According to MACE-MPA-0 (machine-learned potential), Ge6SiO8 (space group F-43m) has a v_L (polycrystal) of 4.365 km/s, a speed of sound (shear waves, polycrystal) of 2.292 km/s and an elastic-constant Debye temperature T_D of 302.9 K. According to HSE06, SrZnO₂ (space group Pnma, No. 62) (at 8 GPa) has a volume per atom of 12.8 A^3/atom. As measured, SrZnO2 (Pnma) at ambient pressure has a volume of 13.90 Å³/atom (diffraction). At the r²SCAN level, InGa₄As₂Sb₃ (space group Imm2, No. 44) ((001) in-plane biaxial strain of +2%) shows a longest As bond length in the first coordination shell of 2.678 Å and an out-of-plane strain normal to (001) of -1.816 %. At the r²SCAN level, TaNbSi2C4 (space group P3m1) (-4.5% biaxial strain in the (10-10) plane) (remark: without LO-TO splitting) shows a highest-frequency Γ mode without LO–TO splitting of 826 1/cm. At the MACE-MPA-0 (machine-learned potential) level, CaNi2LiZn2 (space group P-3m1) shows a lowest Γ-point phonon frequency excluding acoustic modes (imaginary reported as negative) of 60.39 1/cm. At the PET-OMat-S (machine-learned potential) level, Ga₂AsBi (space group R3m, No. 160) (remark: metallic, and in good metals electrons carry most of the heat; the lattice part leaves out scattering by electrons, so may be too high) shows an orientation-averaged phonon thermal conductivity at 300 K of 5.782 W/m·K, a lattice thermal conductivity κ_⊥ (normal to c) at 300 K of 6.079 W/m·K, a κ_ph ∥ c at 300 K of 5.188 W/m·K and an average lattice thermal conductivity of the isotopically pure crystal at 300 K of 5.814 W/m·K. At the HSE06 level, SrTeF₆ (space group C2/m, No. 12) (remark: without LO-TO splitting) shows a highest-frequency Γ mode without LO–TO splitting of 569 1/cm. At the PET-MAD-S 1.6 (machine-learned potential) level, TiZn5 (space group Cmmm) shows a compression modulus of 90 GPa.